RbBa2P5O15 in Pc (on the r2SCAN structure) was studied in DD-RSH-CAM with spin-orbit coupling, where its theoretical smallest direct band-gap energy E$_{g}$,dir equals 10.01 eV. Within HSE06 with spin-orbit coupling, alpha-K$_{2}$Hg$_{3}$Sn$_{2}$S$_{8}$ (structure relaxed with r2SCAN+rVV10) is found to have a theoretical smallest direct band-gap energy E$_{g}$,dir of 2.89 eV. Within B3LYP, cubic gallium arsenide (r²SCAN-relaxed geometry) is found to have a theoretical smallest direct band-gap energy E$_{g}$,dir of 1.44 eV. In the lab, it shows a band gap of 1.43 eV (bulk). mercuric sulfate in Pmn2$_{1}$, No. 31 was studied in PBE0, where its theoretical smallest direct band-gap energy E$_{g}$,dir equals 4.47 eV. Bi4Si3O12 in I-43d was studied in PBEsol, where its theoretical smallest direct band-gap energy E$_{g}$,dir equals 4.02 eV. Experiment gives it an optical gap of 4.35 eV (single crystal, transmission cut-off wavelength). Within PBE0, wurtzite-derived beryllium silicon nitride is found to have a theoretical smallest direct band-gap energy E$_{g}$,dir of 7.42 eV. Within revPBE, galaxite (manganese aluminate) is found to have a theoretical smallest direct band-gap energy E$_{g}$,dir of 2.32 eV. Within DD-r2SCANH with spin-orbit coupling, sulvanite Cu3VS4 in P-43m (on the r2SCAN structure) is found to have a theoretical smallest direct band-gap energy E$_{g}$,dir of 2.51 eV. orthorhombic iodine in Cmce, No. 64 (structure relaxed with r2SCAN+rVV10) was studied in mTASK, where its theoretical smallest direct band-gap energy E$_{g}$,dir equals 1.76 eV. In experiments on it, the band gap is 1.25 eV (bulk crystalline iodine). Within r2SCAN+D4, filled skutterudite CeFe4P12 in Im-3 is found to have a theoretical smallest direct band-gap energy E$_{g}$,dir of 0.62 eV. As measured, it has a band gap of 0.15 eV (optical spectroscopy). Within vdW-DF3-opt2, iron pyroborate in P$\bar{1}$, No. 2 is found to have a theoretical smallest direct band-gap energy E$_{g}$,dir of 0.37 eV. Experiment gives it a band gap of 3.6 eV (absorption edge from diffuse reflectance). Within LC-ωPBE, monoclinic germanium phosphide (structure relaxed with r2SCAN+rVV10) is found to have a theoretical smallest direct band-gap energy E$_{g}$,dir of 5.56 eV. Experimentally, it has a band gap of 0.9 eV. ThO2 in Fm-3m (on the r2SCAN structure) was studied in G0W0 from r2SCAN, where its theoretical smallest direct band-gap energy E$_{g}$,dir equals 7.13 eV. In experiments on it, the band gap is 6.0 eV (fluorite). Within HSE06, Ba$_{2}$YGaTe$_{5}$ in Cmc2$_{1}$, No. 36 (structure relaxed with r2SCAN+rVV10) is found to have a theoretical smallest direct band-gap energy E$_{g}$,dir of 1.08 eV. As measured, it has a band gap of 1.08 eV (powder, diffuse reflectance). Sr$_{2}$CdGe$_{2}$OS$_{6}$ in P$\bar{4}$2$_{1}$m, No. 113 (r²SCAN-relaxed geometry) was studied in mTASK, where its theoretical smallest direct band-gap energy E$_{g}$,dir equals 4.12 eV. As measured, it has a band gap of 3.13 eV (tetragonal). Within DD-RSH-CAM with spin-orbit coupling, Cs$_{3}$Bi$_{2}$I$_{6}$Cl$_{3}$ in P$\bar{3}$m1, No. 164 (structure relaxed with r2SCAN+rVV10) is found to have a theoretical smallest direct band-gap energy E$_{g}$,dir of 2.78 eV. As measured, Cs3Bi2I6Cl3 (P-3m1) has a band gap of 2.07 eV.